DFT results

Measurements on NiI2 (R-3m) find a = 3.895, c = 19.63 Å (CdCl2 type, X-ray diffraction). At the rVV10 level, CdCl2-type NiI2 (R-3m, rhombohedral) shows a lattice constant a of 3.992 Å and a lattice constant c of 19.290 Å.
When Au (Fm-3m) is measured, a = 4.079 Å (cubic, 300 K). According to r²SCAN, Au (Fm-3m) has a lattice constant a of 4.125 Å.
Measurements on LiNbO3 (R3c) find a = 5.152, c = 13.869 Å (293 K, diffraction). According to r²SCAN, ferroelectric LiNbO3 has a lattice constant a of 5.138 Å and a lattice constant c of 13.885 Å.
Experimentally, K2Hg3Sn2S8 (Aea2) has a = 19.563, b = 9.853, c = 8.467 Å (293 K, diffraction, on the paper's own axes). At the r2SCAN+rVV10 level, K2Hg3Sn2S8 (Aea2) shows a lattice constant a of 19.596 Å, a lattice constant b of 9.959 Å and a lattice constant c of 8.320 Å.
Measurements on Bi6Cu3S10I (Pnma) find a = 17.476, b = 4.008, c = 27.391 Å (296 K, diffraction, on the paper's own axes). According to PBE0, orthorhombic Bi6Cu3S10I (Pnma, orthorhombic) has a lattice constant a of 17.612 Å, a lattice constant b of 4.001 Å and a lattice constant c of 27.513 Å.
In the lab, Cu2Sb (P4/nmm) shows a = 4, c = 6.092 Å (tetragonal). At the LAK level, cuprostibite (Cu2Sb) shows a lattice constant a of 4.081 Å and a lattice constant c of 6.207 Å.
In the lab, Cd2GeO4 (Pnma) shows a = 11.12, b = 6.57, c = 5.19 Å (diffraction, on the paper's own axes). According to GGA-PBE, olivine-type Cd2GeO4 has a lattice constant a of 11.386 Å, a lattice constant b of 6.676 Å and a lattice constant c of 5.278 Å.
Experiment gives CrAs (Pnma) a = 5.652, b = 3.469, c = 6.208 Å (powder X-ray diffraction, on the paper's own axes). At the optB88-vdW level, MnP-type CrAs shows a lattice constant a of 5.610 Å, a lattice constant b of 3.649 Å and a lattice constant c of 6.186 Å.